Computed values

Q: What does DFT-r2SCAN give for 2H-ScCuO2 (+1.12% shear strain between [0001] and [11-20]) (remark: without LO-TO splitting)?
A: The highest zone-center phonon frequency is 749 cm-1.

Q: What does DFT-PBEsol give for SiGe in P63mc (remark: without LO-TO splitting)?
A: The highest zone-center phonon frequency is 406 cm-1.
Experiment gives Si0.5Ge0.5 (diamond-type random alloy, Fd-3m) a highest zone-centre phonon of 490 cm⁻¹ (film, 300 K, Raman scattering).

Task: estimate the DFT-PBEsol result for stannite Cu2ZnSiTe4 (remark: without LO-TO splitting).
Answer: highest zone-center phonon frequency 345 cm-1

Task: estimate the r2SCAN+D3(BJ) result for Sc2GeS4 in R-3m, #166 (remark: without LO-TO splitting).
Answer: highest zone-center phonon frequency 378 cm-1

Q: What does PBE0-1/3 give for aluminum niobate (AlNbO4) in F-43m, #216 (remark: without LO-TO splitting)?
A: The highest zone-center phonon frequency is 1083 cm-1.

Task: estimate the DFT-HSE06 result for RbKO2 in C2/c (remark: without LO-TO splitting).
Answer: highest zone-center phonon frequency 887 cm-1

Q: What does MACE-MPA-0 (machine-learned potential) give for Ti3CuZn2 in P4/mmm, #123 (remark: without LO-TO splitting)?
A: The highest zone-center phonon frequency is 239 cm-1.

Task: estimate the PET-OMat-S+D3(BJ) (machine-learned potential) result for GaCl2I in C2/m (at 3 GPa) (remark: without LO-TO splitting).
Answer: highest zone-center phonon frequency 407 cm-1

Task: estimate the DFT-r2SCAN result for cubic gallium arsenide (remark: without LO-TO splitting).
Answer: highest zone-center phonon frequency 265 cm-1
In experiments on it, the highest zone-centre phonon is 268.2 cm⁻¹ (far-infrared ellipsometry).

Task: estimate the DFT-r2SCAN result for Mg3Rh2Cu in Cmmm, #65 (remark: without LO-TO splitting).
Answer: highest zone-center phonon frequency 339 cm-1

Q: What does DFT (LDA) give for InAl3N2As2 in P3m1, #156 (remark: without LO-TO splitting)?
A: The highest zone-center phonon frequency is 677 cm-1.

Q: What does DFT-PBEsol give for SnTiGe2Te2 in P4mm, #99 (-1.2% uniaxial strain along [001]) (remark: without LO-TO splitting)?
A: The highest zone-center phonon frequency is 221 cm-1.